{"formula": "InAg₂Ta", "sg": "F4̄3m", "xc": "LDA", "volume [Å³/atom]": 17}
{"formula": "alpha-AuTi", "case": "uniaxially strained by +2.4% along [001]", "measured": "unstrained AuTi (Pm-3m): volume 17.23 Å³/atom (diffraction)", "xc": "r2SCAN+SOC", "volume [Å³/atom]": 17}
{"formula": "Ti₃BC₃", "sg": "P4/mmm", "xc": "BLYP", "volume [Å³/atom]": 10}
{"formula": "silica", "sg": "P6₃22", "measured": "SiO2 (P3221): volume 12.55 Å³/atom (diffraction)", "xc": "HSE06", "volume [Å³/atom]": 16}
{"formula": "Sc2Ga3N5", "sg": "Imm2", "xc": "r2SCAN+rVV10", "volume [Å³/atom]": 12}
{"formula": "Ni₂LaMgP₂", "sg": "P3̄m1", "case": "ε_biax = -1% in the (112̄0) plane", "xc": "r2SCAN", "volume [Å³/atom]": 16}
{"formula": "GaAlInB2N5", "sg": "Cm", "case": "-2.4% biaxial strain in the (001) plane", "xc": "PET-OMat-S (machine-learned potential)", "volume [Å³/atom]": 9}
{"formula": "CdPb₃Te₄", "sg": "C2/m", "xc": "PET-OMAD-S (machine-learned potential)", "volume [Å³/atom]": 32}
{"formula": "Ti4PtPd", "sg": "P4/mmm", "xc": "AM05", "volume [Å³/atom]": 16}
{"formula": "wurtzite CdO", "sg": "P63mc", "case": "started as wurtzite", "measured": "CdO (Fm-3m): volume 12.95 Å³/atom (diffraction)", "xc": "vdW-DF3-opt2", "volume [Å³/atom]": 17}
{"formula": "Ni₂PdGe₄", "sg": "R3̄m", "xc": "r2SCAN", "volume [Å³/atom]": 15}
{"formula": "PdS₂Cl₆", "sg": "P1̄", "case": "P = 1 GPa", "xc": "rVV10", "volume [Å³/atom]": 24}
{"formula": "Au₃Nb₂", "sg": "Immm", "xc": "r2SCAN", "volume [Å³/atom]": 17}
{"formula": "γ′-gallium selenide", "case": "P = 2 GPa", "measured": "GaSe (P63/mmc) at ambient pressure: volume 24.13 Å³/atom (diffraction)", "xc": "PET-OMAD-S+D3(BJ) (machine-learned potential)", "volume [Å³/atom]": 22}
{"formula": "Pb₅SnTe₆", "sg": "P3̄1m", "xc": "HSE06", "volume [Å³/atom]": 35}
{"formula": "InAgMg₂Se₄", "sg": "I4̄2m", "case": "ε_biax = +0.75% in the (100) plane", "xc": "r2SCAN", "volume [Å³/atom]": 27}
{"formula": "thallium(I) arsenate", "sg": "P6₃", "xc": "PBEsol", "volume [Å³/atom]": 21}
{"formula": "GaMg₃La₄", "sg": "R3̄m", "case": "uniaxially strained by +3% along [11̄00]", "xc": "HSEsol", "volume [Å³/atom]": 30}
{"formula": "InGa2Se2", "sg": "R3m", "xc": "PET-OMat-S (machine-learned potential)", "volume [Å³/atom]": 24}
{"formula": "Mn₂CaP₂", "sg": "P3̄m1", "xc": "HISS", "remark": "doubtful", "volume [Å³/atom]": 21}
{"formula": "alpha-tin monosulfide", "case": "ε_biax = -2.4% in the (010) plane", "measured": "unstrained SnS (Pnma): volume 24.31 Å³/atom (diffraction)", "xc": "r2SCAN", "volume [Å³/atom]": 25}
{"formula": "BaCaSe₂", "sg": "R3̄m", "xc": "r2SCAN", "volume [Å³/atom]": 31}
{"formula": "AlB₂N₃", "sg": "Cm", "case": "P = 4 GPa", "xc": "rev-vdW-DF2", "volume [Å³/atom]": 9}
{"formula": "KS", "sg": "Immm", "xc": "HSE06", "volume [Å³/atom]": 33}
{"formula": "Ir₃CoSb₄Te₄", "sg": "R3", "case": "ε_biax = -2.4% in the (0001) plane", "xc": "SCAN+rVV10", "volume [Å³/atom]": 20}
{"formula": "AlBN2", "sg": "P3m1", "xc": "PBEsol", "volume [Å³/atom]": 8}
{"formula": "Ta3In", "sg": "P4/mmm", "xc": "HISS+SOC", "volume [Å³/atom]": 19}
{"formula": "PbSWO6", "sg": "P3", "xc": "rMS-RPBEl", "volume [Å³/atom]": 16}
{"formula": "InAlN2", "sg": "P3m1", "case": "+1% biaxial strain in the (11-20) plane", "xc": "r2SCAN", "volume [Å³/atom]": 13}
{"formula": "GaInSbAs", "sg": "P4/nmm", "xc": "PBEsol", "volume [Å³/atom]": 23}
{"formula": "ZnHg₂Se₃", "sg": "P3m1", "case": "P = 4 GPa", "xc": "r2SCAN", "volume [Å³/atom]": 25}
{"formula": "CuPt₂W", "sg": "P4/mmm", "case": "ε_biax = -0.75% in the (100) plane", "xc": "PET-OMAD-S (machine-learned potential)", "volume [Å³/atom]": 14}